{"formula": "BiSbSeTe2", "sg": "P2/m", "case": "2D form, 1 layer", "xc": "r2SCAN+D3(BJ)", "CBM depth below vacuum [eV]": 4.36}
{"formula": "nickel dioxide", "case": "V_O^0 center in a sheet, under -1.5% of biaxial strain in its plane, 36-atom cell", "xc": "DFT (PBEsol)", "remark": "doubtful", "CBM depth below vacuum [eV]": 7.00}
{"formula": "AuInTe2(11-20) slab", "sg": "R3m", "case": "9.3 Å film", "xc": "DFT (PBE)", "CBM depth below vacuum [eV]": 4.25}
{"formula": "orthorhombic GeS", "sg": "Pnma", "case": "sheet, 2 layers", "xc": "rVV10", "CBM depth below vacuum [eV]": 3.54, "lab value": "GeS (Pnma): electron affinity 4.11 eV (photoemission ionisation energy minus band gap)"}
{"formula": "stishovite (silica)", "case": "(001) surface plane, 8.0 Å film", "xc": "HSE06@PBE", "CBM depth below vacuum [eV]": 3.64, "lab value": "SiO2 (phase not stated): electron affinity 0.9 eV"}
{"formula": "BaBiO2Cl(100) slab", "sg": "Cmcm", "case": "8.7 Å film", "xc": "PBEsol+D3(BJ)", "CBM depth below vacuum [eV]": 2.94}
{"formula": "TaNbAsP(010) slab", "sg": "Imm2", "case": "3.4 Å film", "xc": "DFT (PBE)", "CBM depth below vacuum [eV]": 4.84}
{"formula": "beta-lithium antimonide(110) slab", "case": "4.6 Å film", "xc": "DFT (PBEsol)", "CBM depth below vacuum [eV]": 2.95, "lab value": "Li3Sb (hexagonal, P63/mmc): electron affinity 2.9 eV (n-type photocathode)"}
{"formula": "Hf2Zr2P4I3Cl", "case": "sheet", "xc": "WC", "remark": "doubtful", "CBM depth below vacuum [eV]": 4.32}
{"formula": "ZrSSe", "sg": "P3m1", "case": "2D form, 4 layers", "xc": "PBE+D3(BJ)", "CBM depth below vacuum [eV]": 5.27}
{"formula": "ZrSn2Se6", "sg": "C2/m", "case": "2D form, 1 layer", "xc": "r2SCAN+rVV10", "CBM depth below vacuum [eV]": 5.66}
{"formula": "ordered InP0.4As0.6(11-20) slab", "sg": "R3m", "case": "6.5 Å film", "xc": "DFT (PBE)", "CBM depth below vacuum [eV]": 4.40}
{"formula": "rubidium sulfide", "case": "film with its surfaces parallel to the (111) planes, about 9 Å thick, with Na for the outermost Rb", "xc": "r2SCAN meta-GGA", "CBM depth below vacuum [eV]": 2.20}
{"formula": "carbon(10-11) slab", "sg": "R-3", "case": "10.2 Å film, hydrogen-capped", "xc": "r2SCAN meta-GGA", "CBM depth below vacuum [eV]": 0.61}
{"formula": "MgSnAs2(11-20) slab", "sg": "R3m", "case": "8.6 Å film", "xc": "BLYP", "CBM depth below vacuum [eV]": 4.31}
{"formula": "ZnGa2S4", "sg": "I-42m", "case": "(101) surface, 9.3 Å film", "xc": "PBE+D3(BJ)", "CBM depth below vacuum [eV]": 3.82}
{"formula": "ScIn2N3", "sg": "Cmc21", "case": "(100) surface, 5.3 Å film", "xc": "DFT (PBE)", "CBM depth below vacuum [eV]": 4.33}
{"formula": "KCaCO3F(11-20) slab", "sg": "P-6m2", "case": "12.9 Å film", "xc": "DFT (PBE)", "CBM depth below vacuum [eV]": 1.76}
{"formula": "In2Ga2P3As(11-20) slab", "sg": "R3m", "case": "6.1 Å film", "xc": "DFT (PBE)", "CBM depth below vacuum [eV]": 4.65}
{"formula": "SrAlSnH(11-20) slab", "sg": "P3m1", "case": "8.9 Å film", "xc": "HSE06 hybrid DFT", "CBM depth below vacuum [eV]": 3.31}
{"formula": "CrSiTe3", "sg": "R-3", "case": "sheet, 1 layer", "xc": "PBE+D3(BJ)", "CBM depth below vacuum [eV]": 4.46}
{"formula": "NaLaTe2(10-10) slab", "sg": "R-3m", "case": "4.0 Å film", "xc": "r2SCAN meta-GGA", "CBM depth below vacuum [eV]": 3.70}
{"formula": "CdHg2Se3(11-20) slab", "sg": "P3m1", "case": "8.7 Å film", "xc": "DFT (PBEsol)", "CBM depth below vacuum [eV]": 4.66}
{"formula": "In6AsP2Sb3(10-10) slab", "sg": "P31m", "case": "20.1 Å film", "xc": "r2SCAN+D4", "CBM depth below vacuum [eV]": 4.41}